Simulation summary

formula & symmetry & theory & result & measured \\
\hline
Cu & - & GFN1-xTB (tight binding) & G$_{Hill}$ 18.21 GPa; Young's modulus (Voigt–Reuss–Hill average) 50.41 GPa; elastic stiffness constant C$_{11}$ 87.97 GPa; elastic stiffness constant C$_{12}$ 64.58 GPa; elastic stiffness constant C$_{44}$ 24.51 GPa; Poisson's ratio ν$_{H}$ in the Hill approximation 0.384 & shear modulus = 48.3 GPa (fcc), Young's modulus = 130 GPa (fcc, 298 K), C11 = 169 GPa (fcc), C12 = 120.9 GPa (fcc, 300 K, electromagnetic acoustic resonance), C44 = 75.4 GPa (fcc), Poisson's ratio = 0.35 (fcc, 293 K) \\
In$_{3}$GaTe$_{2}$Se$_{2}$ & P3m1, no. 156 & PET-OMAD-S+D3(BJ) (machine-learned potential) & G$_{Hill}$ 15.74 GPa; Young's modulus (Voigt–Reuss–Hill average) 40.71 GPa; elastic stiffness constant C$_{11}$ 62.54 GPa; elastic stiffness constant C$_{12}$ 23.33 GPa; elastic stiffness constant C$_{13}$ 17.18 GPa; elastic stiffness constant C$_{33}$ 56.17 GPa & - \\
Mg$_{5}$SSe$_{3}$Te & Imm2, no. 44 & PET-OMat-S (machine-learned potential) & G$_{Hill}$ 15.29 GPa; Young's modulus (Voigt–Reuss–Hill average) 41.11 GPa; Poisson's ratio ν$_{H}$ in the Hill approximation 0.344; v$_{L}$ (polycrystal) 4.539 km/s; polycrystalline transverse sound velocity 2.211 km/s; Debye temperature derived from elastic moduli 245.0 K & - \\
Fe5Co3Ni2 & Cmmm & SevenNet-l3i5 (machine-learned potential) & G$_{Hill}$ 74.97 GPa; Young's modulus (Voigt–Reuss–Hill average) 203.2 GPa & - \\
Al$_{2}$B$_{3}$N$_{4}$P & Imm2, no. 44 & DFT-PBE & G$_{Hill}$ 172.3 GPa; Young's modulus (Voigt–Reuss–Hill average) 412.7 GPa; Poisson's ratio ν$_{H}$ in the Hill approximation 0.198; empirically predicted hardness H$_{V}$ 26.02 GPa; v$_{L}$ (polycrystal) 11.89 km/s & - \\
Hf$_{2}$CSi & R$\bar{3}$m, no. 166 & PET-OMAD-S (machine-learned potential) & G$_{Hill}$ 77.37 GPa; Young's modulus (Voigt–Reuss–Hill average) 199.2 GPa; elastic stiffness constant C$_{11}$ 268.1 GPa; elastic stiffness constant C$_{12}$ 88.10 GPa; elastic stiffness constant C$_{13}$ 110.7 GPa; elastic stiffness constant C$_{33}$ 250.2 GPa & - \\
AgMo7 & Im-3m & EAM (force field) & G$_{Hill}$ 108.2 GPa; Young's modulus (Voigt–Reuss–Hill average) 278.3 GPa; elastic stiffness constant C$_{11}$ 365.3 GPa; elastic stiffness constant C$_{12}$ 141.9 GPa; elastic stiffness constant C$_{44}$ 106.0 GPa; Poisson's ratio ν$_{H}$ in the Hill approximation 0.286 & - \\
α-LiAlO$_{2}$ & R$\bar{3}$m, no. 166 & DFT-PBEsol & G$_{Hill}$ 110.1 GPa; Young's modulus (Voigt–Reuss–Hill average) 262.3 GPa; elastic stiffness constant C$_{11}$ 403.5 GPa; elastic stiffness constant C$_{12}$ 81.18 GPa; elastic stiffness constant C$_{13}$ 27.75 GPa & - \\
Ni$_{2}$CuAg & Amm2, no. 38 & PET-OMat-S (machine-learned potential) & G$_{Hill}$ 40.79 GPa; Young's modulus (Voigt–Reuss–Hill average) 111.9 GPa & - \\
GeSi$_{6}$C$_{7}$ & I$\bar{4}$m2, no. 119 & PET-OMat-S (machine-learned potential) & G$_{Hill}$ 175.8 GPa; Young's modulus (Voigt–Reuss–Hill average) 408.7 GPa; elastic stiffness constant C$_{11}$ 468.1 GPa; elastic stiffness constant C$_{12}$ 18.90 GPa; elastic stiffness constant C$_{13}$ 118.6 GPa; elastic stiffness constant C$_{33}$ 366.2 GPa & - \\
W2V2Ge3Si5 & Pm & PET-MAD-S 1.6 (machine-learned potential) & G$_{Hill}$ 146.6 GPa; Young's modulus (Voigt–Reuss–Hill average) 345.1 GPa; Poisson's ratio ν$_{H}$ in the Hill approximation 0.177; v$_{L}$ (polycrystal) 6.648 km/s; polycrystalline transverse sound velocity 4.166 km/s; Debye temperature derived from elastic moduli 572.8 K & - \\
HgTe & F-43m & PBEsol+D3(BJ) & G$_{Hill}$ 13.44 GPa; Young's modulus (Voigt–Reuss–Hill average) 37.22 GPa; elastic stiffness constant C$_{44}$ 19.78 GPa; polycrystalline transverse sound velocity 1.301 km/s; Debye temperature derived from elastic moduli 134.7 K & shear modulus = 14.6 GPa (290 K, Hill average from single-crystal stiffnesses), Young's modulus = 39.4 GPa (290 K, Hill average from single-crystal stiffnesses), C44 = 20.5 GPa (zincblende, 300 K), Debye temperature = 142 K (sphalerite, 0 K) \\
zinc blende HgSe & F$\bar{4}$3m, no. 216 & DFT (LDA) & G$_{Hill}$ 14.89 GPa; Young's modulus (Voigt–Reuss–Hill average) 41.10 GPa; elastic stiffness constant C$_{11}$ 67.25 GPa; elastic stiffness constant C$_{12}$ 51.96 GPa; elastic stiffness constant C$_{44}$ 23.22 GPa; Poisson's ratio ν$_{H}$ in the Hill approximation 0.380 & shear modulus = 14.8 GPa (isotropic average of measured elastic constants), C11 = 69 GPa (0 K, 10 MHz ultrasonic pulse-echo), C12 = 44 GPa (cubic), C44 = 22 GPa (single crystal, 298 K), Poisson's ratio = 0.361 (isotropic average of measured elastic constants) \\
ordered Ge$_{0.75}$Si$_{0.25}$ & P$\bar{4}$m2, no. 115 & DFT (r2SCAN) & G$_{Hill}$ 58.93 GPa; Young's modulus (Voigt–Reuss–Hill average) 141.5 GPa; elastic stiffness constant C$_{11}$ 165.2 GPa; elastic stiffness constant C$_{12}$ 22.16 GPa; elastic stiffness constant C$_{13}$ 49.05 GPa & - \\
ordered Ta$_{0.5}$Nb$_{0.5}$P & Imm2, no. 44 & DFT-PBEsol & G$_{Hill}$ 119.6 GPa; Young's modulus (Voigt–Reuss–Hill average) 301.9 GPa & - \\
α-alane (AlH$_{3}$) & - & PET-OMat-S+D3(BJ) (machine-learned potential) & G$_{Hill}$ 44.28 GPa; Young's modulus (Voigt–Reuss–Hill average) 89.91 GPa; elastic stiffness constant C$_{11}$ 76.39 GPa; elastic stiffness constant C$_{12}$ -17.15 GPa; elastic stiffness constant C$_{13}$ 17.69 GPa; elastic stiffness constant C$_{33}$ 112.6 GPa & - \\